1. Hf3S4Se2 (P3m1): vdW-DF-cx electron effective mass m* 0.53 m_0
2. Al6MoTi (P4/mmm), (001) biaxial strain, ε = -2.4%: PBEsol ε⊥ (normal to the (001) plane) 1.045 %
3. ReCoP (Pnma), +2.25% shear strain between [010] and [100]: PBE electronic DOS in a window of about ±0.4 eV centered on the Fermi energy 0.810 states/eV per atom, energy difference ΔE with respect to the unstrained lattice 1.745 meV per atom, shear stress 2.156 GPa
4. SrB6 (Pm-3m), cell parameters taken from LaB6: PBEsol B0 172 GPa
5. rutile-type ZrO2 (P42/mnm), (100) biaxial strain, ε = -2.4%: r2SCAN volume 12.7 Å^3/atom; vs observed: unstrained ZrO2 (P21/c): volume = 11.72 Å³/atom (diffraction)
6. Mo2SeTe3 (P3m1), (0001) biaxial strain, ε = -0.75%: LDA hole effective mass (harmonic mean over directions) 2.081 m_0
7. CeLi2As2 (P-3m1): PET-OMat-S (machine-learned potential) volume 21.7 Å^3/atom
8. A15 GaMo3, (110) biaxial strain, ε = -1.2%: PET-OMAD-S (machine-learned potential) volume 14.6 Å^3/atom; vs observed: unstrained GaMo3 (Pm-3n): volume = 15.05 Å³/atom (35 K, diffraction)
9. InAlN2 (P3m1), -4.5% uniaxial strain along [0001], other dimensions held: WC computed VBM–CBM gap 1.20 eV; vs observed: Al0.5In0.5N (alloy, wurtzite, P63mc): optical gap = 2.56 eV (film, sputtered on sapphire, degenerate n-type 10^20-10^21 cm-3, Burstein-Moss shifted)
10. GaSe, isolated sheet, uniaxial strain εxx = +0.5%, x ∥ shortest lattice vector: PBEsol hole effective mass (harmonic mean over directions) 2.983 m_0, energy difference ΔE with respect to the unstrained lattice 0.114 meV per atom, 2D uniaxial stress σ (positive in tension) 0.353 N/m
11. CuZnO2 (P-4m2): SevenNet-l3i5 (machine-learned potential) volume 12.1 Å^3/atom
12. MoTa3S7Se (P3m1): r²SCAN+D3(BJ) volume 19.4 Å^3/atom